Relaxed structures from a DFT study of GaSb (F-43m) with Sn on 3.12% of the Ga sites (5.5×10²⁰ cm⁻³); periodic array of neutral dopants, at the undoped r2SCAN+rVV10 lattice

They can include metastable forms, forms that only their symmetry keeps from distorting, and reference structures, such as a clean host or a free molecule. Many lattices were held, and may come from another functional.

A doped cell (31 Ga, 32 Sb and 1 Sn atoms), relaxed in r2SCAN on the undoped crystal's lattice:
64
Lattice="12.2093 0 0 0 12.2093 0 0 0 12.2093" pbc="T T T"
Ga 9.122 3.086 0.02
Ga 12.207 6.105 -0.001
Ga 3.083 9.127 0.02
Sn -0.001 12.208 0.002
Sb 7.615 1.531 1.523
Sb 4.588 4.592 1.532
Sb 10.677 4.59 1.526
Sb 1.524 7.624 1.524
Sb 7.617 7.621 1.532
Sb 4.586 10.685 1.525
Sb 1.618 1.623 1.619
Sb 10.585 10.588 1.618
Ga 9.119 0.027 3.079
Ga 6.1 3.057 3.058
Ga 12.181 3.088 3.084
Ga 3.053 6.107 3.054
Ga 9.151 6.108 3.057
Ga 0.021 9.125 3.086
Ga 6.102 9.156 3.055
Ga 3.084 12.189 3.085
Sb 4.586 1.532 4.59
Sb 10.679 1.527 4.586
Sb 1.529 4.589 4.585
Sb 7.628 4.581 4.578
Sb 4.577 7.631 4.577
Sb 10.676 7.622 4.589
Sb 1.527 10.683 4.587
Sb 7.622 10.679 4.584
Ga -0.001 0.002 6.102
Ga 6.107 0 6.1
Ga 3.053 3.059 6.104
Ga 9.151 3.056 6.103
Ga 0 6.104 6.103
Ga 6.103 6.106 6.101
Ga 3.055 9.152 6.104
Ga 9.15 9.154 6.104
Sb 1.524 1.53 7.62
Sb 7.618 1.534 7.62
Sb 4.58 4.58 7.628
Sb 10.674 4.591 7.618
Sb 1.532 7.619 7.619
Sb 7.627 7.631 7.628
Sb 4.59 10.677 7.616
Sb 10.682 10.683 7.618
Ga 3.085 0.023 9.116
Ga 0.018 3.089 9.122
Ga 12.187 9.124 9.12
Ga 9.121 12.186 9.12
Ga 6.102 3.056 9.154
Ga 3.057 6.104 9.152
Ga 9.152 6.108 9.152
Ga 6.101 9.153 9.152
Sb 10.589 1.617 10.588
Sb 1.618 10.593 10.586
Sb 4.582 1.528 10.68
Sb 1.525 4.59 10.68
Sb 7.62 4.589 10.675
Sb 4.586 7.622 10.678
Sb 10.682 7.623 10.68
Sb 7.619 10.682 10.68
Ga 6.102 0.001 12.205
Ga 3.085 3.091 12.187
Ga 6.104 6.105 12.208
Ga 9.119 9.121 12.184
